Mg2HgS2Se (P3m1, trigonal), substitutional Br impurity at the Se site, 1 in 4; TPSS; theoretical largest Eg near the Fermi energy: 1.012 eV; theoretical energy gap between occupied and unoccupied states: 0.000 eV
GaAl5N6 (Cm, monoclinic), substitutional O impurity at the N site (site 2 of 6), 1 in 18; PBE; theoretical largest Eg near the Fermi energy: 3.247 eV; theoretical energy gap between occupied and unoccupied states: 0.000 eV
H5As3O10 (P-1); r2SCAN; theoretical largest Eg near the Fermi energy: 4.089 eV; theoretical energy gap between occupied and unoccupied states: 4.089 eV
silica (SiO2) (I41/amd, tetragonal); B3LYP; theoretical largest Eg near the Fermi energy: 8.293 eV; theoretical energy gap between occupied and unoccupied states: 8.293 eV; vs observed: SiO2 (phase not stated): band gap 9.0 eV (indirect)
InS (R3m); HSE06@PBE; theoretical largest Eg near the Fermi energy: 1.455 eV; theoretical energy gap between occupied and unoccupied states: 1.455 eV; vs observed: InS (orthorhombic, Pnnm): band gap 2.07 eV (4.2 K)
Bi2Te2Se, sheet; HSEsol; theoretical largest Eg near the Fermi energy: 1.336 eV; theoretical energy gap between occupied and unoccupied states: 1.336 eV
ScInAlN3 (P3m1, trigonal), neutral N interstitial, 24-atom cell; PBEsol; theoretical largest Eg near the Fermi energy: 0.399 eV; theoretical energy gap between occupied and unoccupied states: 0.000 eV
Li2PNO2 (Cmc21); r2SCAN0; theoretical largest Eg near the Fermi energy: 8.605 eV; theoretical energy gap between occupied and unoccupied states: 8.605 eV
ScSnSbTe4 (R3m, rhombohedral), substitutional I impurity at the Te site (next to 3 Sc and 3 Sn), 1 in 16; optB88-vdW; theoretical largest Eg near the Fermi energy: 0.394 eV; theoretical energy gap between occupied and unoccupied states: 0.000 eV
zinc metastannate (ZnSnO3) (C2/m, monoclinic); HSE06@PBE; theoretical largest Eg near the Fermi energy: 2.579 eV; theoretical energy gap between occupied and unoccupied states: 2.579 eV; vs observed: ZnSnO3 (R-3): band gap 3.7 eV (powder, optical absorption)
Ga3YN4 (P-43m, cubic), substitutional Cd impurity at the Y site, 1 in 4; rVV10; theoretical largest Eg near the Fermi energy: 1.129 eV; theoretical energy gap between occupied and unoccupied states: 0.000 eV
InGaAl2O6 (R3, rhombohedral); HSE06@PBE; theoretical largest Eg near the Fermi energy: 4.618 eV; theoretical energy gap between occupied and unoccupied states: 4.618 eV
GaAl3O6 (R3); PBEsol+D3; theoretical largest Eg near the Fermi energy: 4.468 eV; theoretical energy gap between occupied and unoccupied states: 4.468 eV; vs observed: GaAl3O6 (alloy, R-3c): band gap 7.88 eV (film, XPS energy-loss onset)
Ba3Sr3P4O16 (C2/m, monoclinic), substitutional Cl impurity at the O site (site 1 of 6), 1 in 16; HSE06@PBE (remark: doubtful); theoretical largest Eg near the Fermi energy: 2.392 eV
CaZn5O6 (P3m1, trigonal), neutral vacancy on the Zn sublattice (site 4 of 5), 36-atom cell; PBEsol (remark: doubtful: the moment doesn't fit the electron count, so bands are partly filled on this k-mesh); theoretical largest Eg near the Fermi energy: 1.071 eV; theoretical energy gap between occupied and unoccupied states: 0.000 eV
Mg3Zn5O8 (Amm2, orthorhombic), neutral vacancy on the Mg sublattice (site 2 of 2), 32-atom cell; PBE; theoretical largest Eg near the Fermi energy: 1.675 eV; theoretical energy gap between occupied and unoccupied states: 0.000 eV
YLuTa2O8 (P2, monoclinic), substitutional Hf impurity at the Ta site (site 2 of 2), 1 in 4; HSEsol; theoretical largest Eg near the Fermi energy: 4.755 eV; theoretical energy gap between occupied and unoccupied states: 0.510 eV; net spin magnetisation per cell: 1 Bohr magnetons; maximum atom-resolved spin moment: 0.297 Bohr magnetons
Zn2SSe (P-4m2), under +3% of biaxial strain in the (001) plane; r2SCAN; theoretical largest Eg near the Fermi energy: 1.844 eV; theoretical energy gap between occupied and unoccupied states: 1.844 eV
In3Ga5N8 (P3m1, trigonal), neutral In on the Ga site (site 5 of 5), 48-atom cell; HSE06@PBE; theoretical largest Eg near the Fermi energy: 1.256 eV; theoretical energy gap between occupied and unoccupied states: 1.256 eV
cubic perovskite RbMgF3 (Pm-3m), neutral Rb vacancy, 40-atom cell; PBEsol; theoretical largest Eg near the Fermi energy: 7.198 eV; theoretical energy gap between occupied and unoccupied states: 0.000 eV
MoS2, sheet; PBEsol; theoretical largest Eg near the Fermi energy: 1.792 eV; theoretical energy gap between occupied and unoccupied states: 1.792 eV
magnesium fluoride (MgF2) (P3121, trigonal); HSE06@PBE; theoretical largest Eg near the Fermi energy: 8.686 eV; theoretical energy gap between occupied and unoccupied states: 8.686 eV; vs observed: MgF2 (P42/mnm): band gap 12.4 eV (reflectance)
GaAlN2 (P3m1, trigonal), under +2% of biaxial strain in the (0001) plane; PBE; theoretical largest Eg near the Fermi energy: 2.424 eV; theoretical energy gap between occupied and unoccupied states: 2.424 eV
WMoO6 (P4mm); HSE03; theoretical largest Eg near the Fermi energy: 0.867 eV; theoretical energy gap between occupied and unoccupied states: 0.867 eV